Simulation summary

crystal; symmetry; system; functional; result; lab value
Sr₂LaMn₂O₇; I4mm, no. 107; ferromagnetic (100) planes stacked antiferromagnetically; DFT-PBEsol; "mean density of states in a window of roughly ±0.4 eV centred on EF 0.141 states/eV per atom; largest local spin magnetic moment μ_spin 3.116 Bohr magnetons; total energy relative to the ferromagnetically initialized calculation 2.15 meV per Mn atom"; Sr2LaMn2O7 (bilayer Ruddlesden-Popper, tetragonal, type-A AFM, I4/mmm): ordered moment 2.63 μB (for Mn, 20 K, single crystal neutron diffraction)
C₃H₅As₃O₈; Cmc2₁, no. 36; -; mTASK; orientationally averaged effective hole mass (harmonic average) 2.346 mₑ; -